orthorhombic B2 Be2 W3 [#44]
functional: r2SCAN
magnetic moment: 0.0 μB/atom

hexagonal barium hafnium sulfide [#186], gap: HSE06, wavelength: 589, thickness: 500
functional: r2SCAN with independent particles and HSE06's gap, where absorption reaches 1 per μm
threshold energy hν for an absorption coefficient of 1 per micron: 1.10 eV

rhombohedral As1 Ca1 Sb1 Th1 [#160]
functional: HSE06
magnetic moment: 0.0 μB/atom

tetragonal Bi2 Co2 Nb1 Sc1 [#122]
functional: HSE06
computed lowest direct bandgap: 1.36 eV

cubic lead bromide [#225]
functional: HSE06
computed band gap: 3.6 eV
measured: PbBr2 (Pnma): optical gap = 3.97 eV (8 K, polarized reflectance)

rhombohedral thallium metavanadate [#148]
functional: r2SCAN+rVV10
effective hole mass mh* along the direction of largest mass: 1.54 m_e
splitting between the top two valence bands at the VBM: 1.79 eV
minimum interband spacing to the next-higher band over near-edge electron states: 0.13 eV
minimum VB1–VB2 splitting over states near the VBM: 1.68 eV
absolute CBM offset between spin channels: 0.00 eV
splitting between the spin-up and spin-down valence band maxima: 0.00 eV

CeTh2O6 [I4/mmm]
functional: HSE06
computed band gap: 3.4 eV

tetragonal Be2 Co1 Cu2 [#139]
functional: phonons alone in PBEsol, at 300 K
electronic mean free path ℓ at T = 300 K: 22.7 nm

trigonal antimony telluride [#164]
functional: r2SCAN+D4
formation energy from the elements: -0.1 eV/atom
measured: Sb2Te3 (rhombohedral, R-3m): formation enthalpy = -56.5 kJ/mol (298 K)

hexagonal Al1 Cu2 [#189]
functional: r2SCAN
formation energy from the elements: -0.2 eV/atom
measured: Al1 Cu2 (γ): formation enthalpy = -68.9 kJ/mol

rhombohedral La3 Na3 S8 Sn2 [#160]
functional: HSE06
computed band gap: 1.3 eV

monoclinic Hg2 S3 Se1 Sr2 [#6]
functional: HSE06
computed lowest direct bandgap: 3.47 eV
volumetric mass density: 4.40 g/cm3
energy relative to the most stable decomposition products: 59 meV per atom

CaY2H4O2 [Imm2]
functional: r2SCANh
computed band gap: 3.6 eV

monoclinic F2 H5 In1 N2 [#8]
functional: HSE06+D3
formation energy from the elements: -1.0 eV/atom

trigonal B1 F5 Na1 Rb1 [#156]
functional: PBEsol
volumetric mass density: 3.21 g/cm3

trigonal Al1 H1 Si1 Sr1 [#156]
functional: r2SCAN
formation energy from the elements: -0.5 eV/atom

orthorhombic Ag1 Au1 Te1 [#63]
functional: r2SCAN+D4
V/N: 26 Å3/atom

rhombohedral F4 Na1 Rb3 [#166]
functional: r2SCAN
V/N: 20 Å3/atom

trigonal C2 K2 Rh1 [#164]
functional: r2SCAN+rVV10
ωp,max/ωp,mid: 23.5

hexagonal As1 Na1 Te3 Zn4 [#186]
functional: r2SCAN
ε(0): 13

cubic indium(I) tetrafluoroborate [#216]
functional: HSE06
computed lowest direct bandgap: 5.80 eV
volumetric mass density: 3.10 g/cm3
energy relative to the most stable decomposition products: 24 meV per atom

cubic Os1 S1 Se1 [#198]
functional: r2SCAN
magnetic moment: 0.0 μB/atom

tetragonal lanthanum gallate [#127]
functional: r2SCAN
frequency shift per unit pressure of the highest Gamma-point phonon: 6.69 cm⁻¹ per GPa
Grüneisen constant of the highest-wavenumber vibration at the Brillouin zone centre: 1.84
pressure shift rate dν/dP of the highest-wavenumber Raman band: 2.20 cm⁻¹ per GPa
smallest zone-centre mode Grüneisen parameter γi (ω > 50 cm⁻¹): -0.23
hydrostatic bulk modulus: 193 GPa
highest zone-centre vibrational wavenumber excluding the longitudinal-optical (LO) shift: 703 cm^-1

HoScB4 [Pbam]
functional: r2SCAN
resistivity ρ at 300 K: 56 micro-ohm cm